First-principles data

Q: What does DFT (PBE) give for orthorhombic Ga₃AlP₂Sb₂ (I2₁2₁2₁)?
A: The E_f is -0.24 eV/atom.

Q: What does BLYP give for tetragonal KLiH₂S₂ (P4̄m2) (at 4 GPa)?
A: The conduction-band effective mass is 0.46 mₑ.

Task: estimate the MACE-MPA-0 (machine-learned potential) result for tetragonal GaNbO₄ (I4̄m2).
Answer: E_f -2.38 eV/atom

Q: What does DFT-LDA give for trigonal CSi₃ (P3m1)?
A: The electronic DOS in a window of about ±0.2 eV centered on the Fermi energy is 0.236 states/eV per atom and the ⟨v_F⟩ is 5.510 10⁵ m/s.

Q: What does DFT-LDA give for ScIn2AlO6 (Cm) (+1% biaxial strain in the (010) plane)?
A: The elastic strain energy is 2.409 meV atom⁻¹ and the mean in-plane stress (negative in compression) is 3.385 GPa.

Q: What does Vashishta (force field) give for 27R-SiC (uniaxially strained by +0.8% along [112̄0])?
A: The average volume per atom is 10.3 Å³ per atom.
When unstrained SiC (27-layer polytype, R3m) is measured, the volume is 10.34 Å³/atom (diffraction).

Task: estimate the LAK result for tetragonal HgClI (P4̄m2) (applied [100]–[001] shear of +4.5%).
Answer: calculated smallest direct gap 1.101 eV

Q: What does DFT (PBE) give for orthorhombic Na₂MnCl₄ (Pbam) (uniaxially strained by +3% along [001])?
A: The total magnetic moment per atom is 0.71 μB/atom.

Q: What does Buckingham (force field) give for anatase TiO2 (I41/amd) (+1.5% biaxial strain in the (001) plane)?
A: The elastic strain energy is 6.572 meV atom⁻¹ and the mean in-plane stress (negative in compression) is 6.067 GPa.

Q: What does hybrid DFT (HSE06) give for cubic VIrSi (F4̄3m)?
A: The calculated smallest direct gap is 1.957 eV.

Q: What does r²SCAN+rVV10 give for AlB3As4 (P-6m2)?
A: The hole conductivity effective mass (directional harmonic mean) is 0.493 mₑ.

Task: estimate the PET-OMat-S (machine-learned potential) result for orthorhombic Mn₃Pd (Pmm2) (remark: without LO-TO splitting).
Answer: highest optical phonon frequency at Γ 249 cm⁻¹